Computed values

According to PBE+D3(BJ), VPtSe4 (P-3m1) has a density of states within about 0.2 eV of the Fermi level of 0.435 states/eV per atom, a spin polarisation near the Fermi level of 77.41 % and a largest spin moment on one atom of 1.321 μB.
According to PBE, ordered Zr0.2Ti0.8N (I4/m, No. 87) ([100] axis strained uniaxially by +1.2%) has a lattice constant c of 4.338 Å, a density of 5.718 g/cm³, a mean distance to the nearest neighbour of 2.109 Å, a shortest distance from Ti to its first shell of neighbours of 2.083 Å, a longest distance from Ti to its first shell of neighbours of 2.212 Å and a mean transverse strain of -0.238 %.
At the PET-OMAD-S (machine-learned potential) level, K2SeBr6 (Fm-3m) shows a shear modulus (Hill average) of 6.88 GPa, a Young's modulus (Hill average) of 17.77 GPa, an elastic constant C11 of 20.53 GPa, an elastic constant C12 of 11.06 GPa, an elastic constant C44 of 8.83 GPa and a Poisson's ratio (Hill average) of 0.292. Experiment gives K2SeBr6 (Fm-3m) a C11 of 23.2 GPa (Brillouin scattering / ultrasonics), a C12 of 13.5 GPa (Brillouin scattering / ultrasonics) and a C44 of 9.3 GPa (Brillouin scattering / ultrasonics).
At the PBE level, ordered Cd0.25Zn0.75Se (Cm, No. 8) (external pressure of 12 GPa) (remark: without LO-TO splitting) shows a top optical phonon of 266 cm⁻¹.
At the PBEsol level, Ge3C (P3m1, No. 156) shows a density of 5.587 g/cm³, a mean distance to the nearest neighbour of 2.127 Å, a lattice constant a of 3.587 Å, a lattice constant c of 6.133 Å and a mean distance from the Ge site to its first shell of neighbours of 2.243 Å.
At the PBEsol level, B20 OsSi (biaxial ε_∥ = -1%, (111) plane) shows a volume of 13.1 Å³ per atom. As measured, unstrained OsSi (P213) has a volume of 13.22 Å³/atom (diffraction).
According to LDA, CdAl2SnO6 (P-6m2, No. 187) has a volume of 11.9 Å³ per atom.
According to PBE, FeNiB2 (Amm2, No. 38) (biaxial ε_∥ = +1%, (001) plane) has a calculated band gap of 0.00 eV.
At the PBEsol level, WSe3 (C2/m) shows a density of states within about 0.4 eV of the Fermi level of 0.556 states/eV per atom.
According to r2SCAN, WNiAl2 (Fm-3m, No. 225) (in the unit cell of NbNiAl2) has a net moment of 0.00 μB per atom.
According to PET-OMAD-S+D3(BJ) (machine-learned potential), scheelite-type NaO4I (I41/a) (-3% biaxial strain in the (001) plane) has an energy relative to the unstrained cell of 6.664 meV/atom and a mean in-plane stress, positive in tension of -2.750 GPa.
At the MACE-MPA-0+D3(BJ) (machine-learned potential) level, GeSnO4 (Cmmm) shows a volume of 10.9 Å³ per atom.